First-principles data

When Ta5W (space group P-3m1) (at 16 GPa) is calculated with DFT-HSE06, the calculated energy gap is 0.00 eV.

When RuPbTeO6 (space group P312) is calculated with DFT-HSE06, the calculated energy gap is 1.75 eV.

Measurements on BeS (F-43m) find a band gap of 5.5 eV. When wurtzite BeS (space group P6_3mc) is calculated with DFT (LDA), the calculated energy gap is 3.32 eV.

We ran r²SCAN-L on Al3CuTiPt (space group Pmm2) and found that its calculated energy gap is 0.00 eV.

When Ga4Al3NP6 (space group R3m) is calculated with DFT-HSE06, the calculated energy gap is 1.18 eV.

Experimentally, Mg0.25Zn0.75O (alloy, wurtzite, P63mc) has a band gap of 3.8 eV (film, 300 K, optical absorption). When Zn3MgO4 (space group R-3m) (at a pressure of 8 GPa) is calculated with DFT-HSE06, the calculated energy gap is 3.62 eV.

When AgCuScY (space group P4mm) (using the YScAuAg cell parameters) is calculated with DFT-HSE06, the calculated energy gap is 0.00 eV.

We ran vdW-DF2 on SnPb2SSe2 (space group P-3m1) (biaxially strained by +1% in the (10-10) plane) and found that its calculated energy gap is 0.52 eV.

When ZnAl2O4 spinel (space group Fd-3m) is calculated with SCAN, the calculated energy gap is 4.71 eV.

We ran HISS+SOC on Au2GeSb (space group R3m) and found that its calculated energy gap is 0.00 eV.

We ran B3PW91 on Cu2AgPS4 (space group Pmn2_1) (+1.6% (001) biaxial strain, out-of-plane dimension fixed) and found that its calculated energy gap is 2.67 eV.

We ran evGW0@r²SCAN on Rb2HCl (space group P4/mmm) and found that its calculated energy gap is 6.23 eV.

We ran SOGGA11-X on LiSi2P3 (space group Imm2) and found that its calculated energy gap is 2.62 eV.

We ran RS-DDH on HfCuLiBr6 (space group R3) and found that its calculated energy gap is 4.15 eV.

When Cd4N2BrI (space group R-3m) (using the Ca4N2BrI cell parameters) is calculated with DFT-HSE06, the calculated energy gap is 0.00 eV.

We ran DFT (LDA) on NiSiGe (space group Pmn21) and found that its calculated energy gap is 0.00 eV.

Experimentally, unstrained SnSe2 (P-3m1) has a band gap of 1.23 eV (piezoreflectance and absorption). We ran DFT-HSE06 on SnSe2 (space group R-3m) (using the ZrSe2 cell parameters) and found that its calculated energy gap is 0.90 eV.

When AgLiCdO2 (space group C2/m) (on the lattice of NaLiCdO2) is calculated with DFT (LDA) (remark: doubtful: the gap is so narrow that the bands may be crossed or inverted), the calculated energy gap is 0.10 eV.

We ran PBEsol+D3(BJ)-ATM on SnMgF6 (space group Fm-3m) and found that its calculated energy gap is 5.06 eV.

We ran rVV10 on PdFe3O (space group Pm-3m) and found that its calculated energy gap is 0.00 eV.

When Sc8Si3C3 (space group C2) is calculated with DFT-r2SCAN, the calculated energy gap is 0.00 eV.

We ran PBE0+SOC on BiBa4Te2I (space group I4/mmm) and found that its calculated energy gap is 1.22 eV.

We ran optB86b-vdW on TaIrAu (space group Imm2) and found that its calculated energy gap is 0.00 eV.

We ran PBEsol+DMFT on WVZr2 (space group R-3m) and found that its calculated energy gap is 0.00 eV.